First-principles data

| formula | symmetry | case | experiment | theory | remark | maximum zone-center phonon frequency (no LO-TO splitting) [cm^-1] |
|---|---|---|---|---|---|---|
| HfTiNi2Sn2 | Pmn21, orthorhombic | +4.5% biaxial strain parallel to (100), zero out-of-plane strain | - | PET-MAD-S 1.6 (machine-learned potential) | without LO-TO splitting | 221 |
| TiSi3C4 | P3m1, trigonal | - | - | PET-OMat-S (machine-learned potential) | without LO-TO splitting | 836 |
| WMoS4 | - | sheet, +2.25% biaxial strain in its plane | - | Stillinger-Weber (force field) | without LO-TO splitting | 498 |
| LiRhIn2 | Fm-3m, cubic | - | - | PET-MAD-S 1.6 (machine-learned potential) | without LO-TO splitting | 340 |
| Pb2GeSe3 | P-3m1, trigonal | - | - | DFT-LDA | without LO-TO splitting | 172 |
| TiNbRh4 | F-43m, cubic | - | - | MACE-MPA-0 (machine-learned potential) | without LO-TO splitting | 330 |
| Ge3Si | P-4m2, tetragonal | (100) in-plane biaxial strain of -3% | - | Tersoff (force field) | without LO-TO splitting | 460 |
| ZrTi3Si4 | Pm, monoclinic | - | - | PET-OMAD-S (machine-learned potential) | without LO-TO splitting | 444 |
| In2TeSe | R3m, rhombohedral | - | - | PBE+D3(BJ) | without LO-TO splitting | 209 |
| Ti3Mo3SiGe2 | P-62m, hexagonal | - | - | PET-OMat-S (machine-learned potential) | without LO-TO splitting | 441 |
| Sc3Y2N5 | I4/mmm, tetragonal | - | - | PET-OMat-S+D3(BJ) (machine-learned potential) | without LO-TO splitting | 642 |
| Ce2RuInO6 | P4/mmm, tetragonal | - | - | SevenNet-0 (machine-learned potential) | without LO-TO splitting | 759 |
| selenium | P3121, trigonal | - | highest zone-centre phonon = 233 cm⁻¹ (trigonal, vibrational spectroscopy) | PBE+D3(BJ) | without LO-TO splitting | 203 |
| Sr2LaTaO6 | P4/mmm, tetragonal | - | - | MACE-MPA-0 (machine-learned potential) | without LO-TO splitting | 793 |
| Fe3Pt4Ni5 | Amm2 | - | - | PET-OMat-S (machine-learned potential) | without LO-TO splitting | 240 |
| CuAu-ordered GaAlN2 | - | -1.5% strain applied along the [001] axis | - | GGA-PBE | without LO-TO splitting | 669 |